MoIr3 [P63/mmc] by N12 => electronic density of states near the Fermi level (within about 0.4 eV) 0.668 states/eV per atom
Ti4Ta2MoWAl16 [Pm] by DFT-LDA (remark: doubtful: the cells may differ in a second way, such as a distortion that only some of them made, so their differences needn't come from the stated change) => electronic density of states near the Fermi level (within about 0.4 eV) 0.528 states/eV per atom
Y4SbAsSe2 [P2/m], Ge-on-Sb substitution (Ge_Sb), site fraction 1/4 by MS0 => electronic density of states near the Fermi level (within about 0.4 eV) 0.319 states/eV per atom
Mo3Pd13 [Amm2] by HSE06 hybrid DFT => electronic density of states near the Fermi level (within about 0.4 eV) 0.570 states/eV per atom
Ta4W8PS19Se4 [P1] by DFT-LDA => electronic density of states near the Fermi level (within about 0.4 eV) 0.413 states/eV per atom
TiTaC [R3m] by r2SCAN+SOC => electronic density of states near the Fermi level (within about 0.4 eV) 0.600 states/eV per atom
UCrC2 [Pnma] by r2SCAN meta-GGA => electronic density of states near the Fermi level (within about 0.4 eV) 0.950 states/eV per atom
SnNbVS6 [P3m1], P substituting for S (site 5 of 6), 16.7% P by DFT-LDA => electronic density of states near the Fermi level (within about 0.4 eV) 0.428 states/eV per atom, degree of spin polarisation around E_F 40.19 %, total spin magnetic moment of the cell 1.025 μB, largest single-site spin moment (m_max) 1.008 μB
Mg2HfPd9 [P4/mmm], In-on-Mg substitution (In_Mg), site fraction 1/4 by optB86b-vdW => electronic density of states near the Fermi level (within about 0.4 eV) 0.755 states/eV per atom
Y2ScAu2 [P4/mbm] by r2SCAN meta-GGA => electronic density of states near the Fermi level (within about 0.4 eV) 1.135 states/eV per atom
ScAu2Zn [Fm-3m] by HSE06 hybrid DFT => electronic density of states near the Fermi level (within about 0.4 eV) 0.392 states/eV per atom
Hf4TiVN4 [Cm] by DFT-LDA => electronic density of states near the Fermi level (within about 0.4 eV) 0.460 states/eV per atom
Pt5In [P-62m], Co substituting for Pt (next to 3 In and 9 Pt), 3.33% Co by r2SCAN+rVV10 => electronic density of states near the Fermi level (within about 0.4 eV) 0.861 states/eV per atom, degree of spin polarisation around E_F -10.00 %, total spin magnetic moment of the cell 3.511 μB, largest single-site spin moment (m_max) 2.270 μB
Sc3Ir2Zn [P4/mmm] by r2SCAN meta-GGA => electronic density of states near the Fermi level (within about 0.4 eV) 0.406 states/eV per atom
TaPd2 [Fmmm] by HSE06 hybrid DFT => electronic density of states near the Fermi level (within about 0.4 eV) 0.334 states/eV per atom
MnIrPt2 [P4/mmm], neutral Mn-on-Pt antisite (Mn_Pt), 32 atoms/cell by r2SCAN+rVV10 => electronic density of states near the Fermi level (within about 0.4 eV) 0.736 states/eV per atom, degree of spin polarisation around E_F 5.88 %, total spin magnetic moment of the cell 2.962 μB, largest single-site spin moment (m_max) 3.964 μB
cubic Laves phase NpIr2 by r2SCAN meta-GGA => electronic density of states near the Fermi level (within about 0.4 eV) 1.106 states/eV per atom, degree of spin polarisation around E_F 44.67 %, largest single-site spin moment (m_max) 3.595 μB [lab value: ordered moment 0.6 μB (polycrystal, for Np, 237Np Mössbauer hyperfine field)]
Zr2TiNb3N6 [P3m1], neutral Ti-on-Nb antisite (Ti_Nb) (site 2 of 3), 48 atoms/cell by HISS => electronic density of states near the Fermi level (within about 0.4 eV) 0.268 states/eV per atom
Co2AsTe2, Sn-on-As substitution (Sn_As) in a sheet, site fraction 1/7 by HSE06 hybrid DFT => electronic density of states near the Fermi level (within about 0.4 eV) 0.189 states/eV per atom
ZrSnTe4, sheet by r2SCAN meta-GGA => electronic density of states near the Fermi level (within about 0.4 eV) 0.371 states/eV per atom
MnFe2PtNi2 [Pmmm], neutral Pt vacancy, 36-atom cell by DFT (PBEsol) => electronic density of states near the Fermi level (within about 0.4 eV) 0.974 states/eV per atom, total spin magnetic moment of the cell 0.000 μB, largest single-site spin moment (m_max) 2.954 μB
SrMg6Al2 [P4/mmm], neutral Mg vacancy (site 1 of 3), 72-atom cell by OFR2 => electronic density of states near the Fermi level (within about 0.4 eV) 0.450 states/eV per atom
InGa4P2Sb3 [Cm] by optPBE-vdW => electronic density of states near the Fermi level (within about 0.4 eV) 0.054 states/eV per atom
WGe2 [I4/mmm], Sn-on-W substitution (Sn_W), site fraction 1/9 by SOGGA11 => electronic density of states near the Fermi level (within about 0.4 eV) 0.326 states/eV per atom